Mg2 O3 V1 (I4/mmm)
functional: r2SCAN
V/N: 9.6 A^3/atom

Rh1 Sr6 (Pnma)
functional: r2SCAN+D3
V/N: 47.4 A^3/atom

thallium indium diselenide (I-42d)
functional: r2SCAN+rVV10
V/N: 30.5 A^3/atom
experiment: TlInSe2 (I4/mcm): volume = 27.77 Å³/atom (diffraction)

N6 Re2 Th1 (C2/m), no spin
functional: r2SCAN+rVV10
V/N: 13.7 A^3/atom

Heusler LiNi2Ge (Fm-3m), no spin
functional: r2SCAN
V/N: 11.1 A^3/atom

germanium disulfide (P-3)
functional: r2SCAN+D4
V/N: 20.6 A^3/atom
experiment: GeS2 (I-42d): volume = 22.88 Å³/atom (diffraction)

trinickel tetraselenide (Fd-3m)
functional: r2SCAN
V/N: 17.6 A^3/atom
experiment: Ni3Se4 (C2/m): volume = 16.79 Å³/atom (diffraction)

As3 Nd2 Th1 (Immm)
functional: r2SCAN+rVV10
V/N: 27.0 A^3/atom

Ni5CuGe3 (P63/mcm)
functional: r2SCAN
V/N: 11.7 A^3/atom

Ge2 Li3 S8 Y7 (R3m)
functional: r2SCAN
V/N: 22.8 A^3/atom

Ac6 I6 O5 (Pmm2)
functional: r2SCAN+rVV10
V/N: 29.5 A^3/atom

N5 Y4 Zr1 (I4/m)
functional: r2SCAN
V/N: 14.0 A^3/atom